Calculated properties

compound, space group, system, method, remark, result, expt.
orthorhombic Sr2IrRhZn4, No. 38, -, PET-OMAD-S (machine-learned potential), -, lowest ω_opt(Γ) (< 0 if imaginary) 59.94 cm-1, -
KMn2F7, Cmmm, -, PBEsol, -, computed Eg 0.00 eV, -
orthorhombic VAsSiO, No. 51, -, SOGGA11, -, net spin moment 0.33 μB/atom, -
Hf3InP, Cmcm, +1.6% uniaxial strain along [010], r2SCAN, -, electronic density of states near the Fermi level (within about 0.2 eV) 0.639 states/eV per atom, -
monoclinic C6H4BBrO2, No. 15, "-2.25% (001) biaxial strain, out-of-plane dimension fixed", r2SCAN, doubtful, direction-averaged hole mass mh (harmonic mean) 3.002 mₑ, -
tetragonal ordered W0.625Mo0.375, No. 123, -, AM05, -, volume per atom 15.5 Å³/atom, -
tetragonal AgAlGeO4, No. 82, +1.2% isotropic strain within the (001) plane, PBEsol, -, me* 0.55 mₑ, -
orthorhombic SrAu2GeO4, No. 23, -, revPBE0, -, computed Eg 1.88 eV, -
triclinic CoAuInSb, No. 2, -, mBEEF, -, computed Eg 0.00 eV, -
trigonal SnMo2Se2Te4, No. 156, -, rVV10, -, electronic density of states near the Fermi level (within about 0.2 eV) 0.249 states/eV per atom, -
MgV2O5, Cmcm, +2.4% uniaxial strain along [001], r2SCAN, -, largest O–ligand distance in the first coordination shell 2.024 angstrom; average strain perpendicular to the loading direction -0.729 %, -
R-niobia, -, uniaxial [001] strain of -1.2%, PBEsol, -, volume per atom 13.8 Å³/atom, unstrained Nb2O5 (C2/m): volume = 14.64 Å³/atom (diffraction)
monoclinic Ta5Ag, No. 12, -, PBEsol, -, volume per atom 17.6 Å³/atom, -
cubic Pt7Ge, No. 225, -, WC, -, ΔHf -0.15 eV atom⁻¹, -
Zr2I4BrCl, Pm, at 6 GPa, r²SCAN+D3(BJ), -, largest I–ligand distance in the first coordination shell 2.851 angstrom; (V − V0)/V0 -20.73 %, -
hexagonal ordered Cs2KSb0.5P0.5, No. 187, uniaxial [0001] strain of -1%, SCAN0, -, computed Eg (direct) 1.569 eV, -
Li2YAsO4, P2/m, -, LAK, -, computed Eg 1.81 eV, -
ScBi2Sb, Cmc21, -, MACE-MPA-0 (machine-learned potential), doubtful: it relaxed to a cell whose proportions differ from the given one's by over 8%; without LO-TO splitting, highest-frequency Γ mode without LO–TO splitting 173 cm-1, -
trigonal Ni2CuIn2, No. 164, -, MACE-MPA-0 (machine-learned potential), -, volume per atom 16.4 Å³/atom, -
orthorhombic Ag2InCl5, No. 63, -, HSE06, -, computed Eg 2.55 eV, -
C5H4O3, P21/c, at 8 GPa, rVV10, -, me* 2.28 mₑ, -
rhombohedral Na4CdAs2, No. 166, "+2.4% (0001) biaxial strain, out-of-plane dimension fixed", DD-RSH-CAM, -, computed Eg (direct) 1.489 eV, -
Cu7Fe, I4/mmm, -, r2SCAN, -, electronic density of states near the Fermi level (within about 0.4 eV) 0.543 states/eV per atom; largest on-site spin moment 2.962 μB, -
trigonal ordered Cs0.5Li0.5Te0.5Se0.5, No. 156, -, r2SCAN, -, computed Eg 0.41 eV, -